{"formula": "rubidium hexafluorotantalate(V) (RbTaF6)", "sg": "Fm-3m", "case": "+3% axial strain in the [111] direction", "xc": "DFT (PBEsol)", "volume [Å³/atom]": 26.2}
{"formula": "SrTiSi2O7", "sg": "Cmcm", "xc": "DFT (r2SCAN)", "volume [Å³/atom]": 12.5}
{"formula": "CrNbHfN3", "sg": "Imm2", "xc": "PET-OMat-S (machine-learned potential)", "volume [Å³/atom]": 10.6}
{"formula": "rutile germanium(IV) oxide", "sg": "P42/mnm", "xc": "HSE12s", "volume [Å³/atom]": 9.1, "experiment": "volume = 9.22 Å³/atom (diffraction)"}
{"formula": "MgCdSe2", "sg": "I-42d", "xc": "rev-vdW-DF2", "volume [Å³/atom]": 27.8}
{"formula": "Ca2Ga4SO7", "sg": "R3m", "xc": "SevenNet-0 (machine-learned potential)", "volume [Å³/atom]": 12.9}
{"formula": "PbSn2S3", "sg": "P-3m1", "xc": "N12", "volume [Å³/atom]": 24.7}
{"formula": "ZrGaSe", "sg": "P4/nmm", "xc": "DFT (r2SCAN)", "volume [Å³/atom]": 19.4}
{"formula": "Zr2GaP", "sg": "Cmcm", "xc": "PET-OMat-S (machine-learned potential)", "volume [Å³/atom]": 19.1}
{"formula": "Li2ReBr6", "sg": "R-3", "xc": "BEEF-vdW", "remark": "not the ground state", "volume [Å³/atom]": 28.1}
{"formula": "AlSnTe3", "sg": "P-31m", "case": "(0001) in-plane biaxial strain of +2%", "xc": "r²SCAN+rVV10", "volume [Å³/atom]": 33.2}
{"formula": "Ba5Ca", "sg": "P4/mmm", "xc": "PET-MAD-S 1.6 (machine-learned potential)", "volume [Å³/atom]": 59.4}